Computed values

* TaWSe4, point defect Sb_Ta in a sheet, 12.5% Sb substitution: PBE thickness d from the bottommost to the topmost atom 3.444 Å, mean dopant–neighbour distance over the 6 closest atoms 2.741 Å, areal strain based on area per atom 1.137 %
* CrCo, (110) film, about 9 Å thick ({100} on the underlying cubic axes), with Nb for the outermost Cr: PBE average DOS within approximately ±0.2 eV of the Fermi level 1.312 states/eV per atom, largest on-site spin moment 0.000 μ_B
* Ta4As3P in C2: PBE0+D3(BJ) calculated max. energy gap near EF 0.868 eV
* rock-salt sodium fluoride, point defect Hg_Na, 1/16 substitution: PBE unit cell dimension a 4.763 Å, mean dopant–neighbour distance over the 6 closest atoms 2.548 Å, change in average atomic volume 4.430 %
* KBi2 in I41/amd, under +3.6% of biaxial strain in the (001) plane: WC (remark: doubtful) average DOS within approximately ±0.4 eV of the Fermi level 0.516 states/eV per atom
* CoNiSi4 in No. 123, point defect Ge_Si, 25% Ge substitution: SCAN average DOS within approximately ±0.4 eV of the Fermi level 0.196 states/eV per atom
* Sc3AlN4 in C2/m, (010) surface, 6.2 Å film: r2SCAN (remark: doubtful: the cells may differ in a second way, such as a distortion that only some of them made, so their differences needn't come from the stated change) surface formation energy 2.62 J/m2
* C40 vanadium disilicide, point defect Ge_Si, 16.7% Ge substitution: PBE average DOS within approximately ±0.4 eV of the Fermi level 0.469 states/eV per atom
* ZrSnGeSiO8 in P-1: PBEsol avg. distance from Zr to its 6 NNs 2.082 Å
* Zn2PI in No. 156: PBEsol B0 33 GPa
* FeCoNi in No. 10, (001) facet, 6.1 Å thick: SevenNet-l3i5 (machine-learned potential) surface formation energy 1.88 J/m2
* CaMg in No. 65, (100) facet, 5.9 Å thick: MACE-MPA-0 (machine-learned potential) surface formation energy 0.57 J/m2
* Ge3Si2C in P3m1: GFN1-xTB (tight binding) average DOS within approximately ±0.4 eV of the Fermi level 0.114 states/eV per atom
* aluminum orthotantalate in No. 12: r2SCAN unit cell dimension a 12.14 Å, b-axis lattice constant 3.781 Å, length of lattice vector c 6.463 Å, density ρ 6.390 g cm⁻³, average nearest-neighbor distance ⟨dNN⟩ 1.864 Å, interaxial angle β in the conventional cell 107.7 degrees [experimental value: a = 12.135, b = 3.776, c = 6.449 Å (database entry for the structure in Z. Anorg. Allg. Chem. 596, on the paper's own axes); AlTaO4 (alumotantite, Pbcn): density = 7.47 g/cm³]
* AlBN2 in No. 156, (11-20) facet, 12.8 Å thick: PBE ionisation energy 4.44 eV
* HfZrSe2Te2 in No. 156, point defect Bi_Te (next to 3 Zr), 12.5% Bi substitution: PBE+D3(BJ) average DOS within approximately ±0.4 eV of the Fermi level 0.329 states/eV per atom